First-principles data

When L12 Pd3Pt (Pm-3m, No. 221) (on the lattice of Pd3Fe) is calculated with PBEsol, the electronic density of states near the Fermi level (within about 0.2 eV) is 1.781 states/eV per atom and the mean Fermi velocity ⟨v_F⟩ is 2.977 10⁵ m/s. We ran rigid-ion Morse (force field) on the barium zirconium oxide Ba4ZrO6 (R-3c, No. 167) and found that its atomic volume is 19 Å^3/atom. We ran r2SCAN on the cadmium mercury zinc sulfide CdHgZn2S4 (Cm, No. 8) and found that its smallest first-neighbour distance of mercury is 2.515 angstrom and its maximum distance from Hg to its first-shell neighbors is 2.545 angstrom. When chalcopyrite CuGaSe2 (I-42d) (at 4 GPa) is calculated with PET-OMat-S (machine-learned potential), the atomic volume is 21 Å^3/atom. In experiments on CuGaSe2 (I-42d) at ambient pressure, the volume is 21.76 Å³/atom (293 K, diffraction). When a 2D sheet of Ga3Se2S is calculated with PBE, the mean distance to the closest neighbouring atom is 2.424 angstrom, the height difference Δz between the highest and lowest atoms is 4.919 angstrom, the a-axis length is 3.752 angstrom, the b lattice parameter is 19.47 angstrom and the mean Ga-site bond distance (CN = 4) is 2.455 angstrom. We ran PBE on Mo10Ge3Si3 (Fmm2, No. 42) (-2.4% uniaxial strain along [100]) and found that its a-axis length is 4.843 angstrom, its b lattice parameter is 13.90 angstrom, its lattice parameter c is 13.97 angstrom, its crystallographic density D_x is 8.913 g cm⁻³, its mean distance to the closest neighbouring atom is 2.532 angstrom and its smallest first-neighbour distance of silicon is 2.543 angstrom. We ran r2SCAN+rVV10 on Ge2SiC (P3m1, No. 156) (at 1 GPa) and found that its electronic density of states near the Fermi level (within about 0.2 eV) is 0.372 states/eV per atom and its mean Fermi velocity ⟨v_F⟩ is 6.938 10⁵ m/s. We ran MS2 on the yttrium indium nitride YInN2 (I41/amd, No. 141) and found that its theoretical electronic band gap is 1.4 eV. When cubic perovskite BaMoO3 (Pm-3m, No. 221) is calculated with PBE, the bulk elastic modulus is 178 GPa. When Na5Cl4Br (R-3m, No. 166) (+2.4% biaxial strain in the (0001) plane) is calculated with PBEsol, the theoretical electronic band gap is 4.2 eV. When the barium aluminum tantalum oxide Ba2AlTaO6 (P4/mmm, No. 123) is calculated with PBE, the formation energy per atom is -3.0 eV/atom. When a 2D sheet of vanadium tin sulfide VSnS4 (+1.5% biaxial strain in its plane) is calculated with LDA, the magnetic moment per atom is 0.1 Bohr magnetons per atom.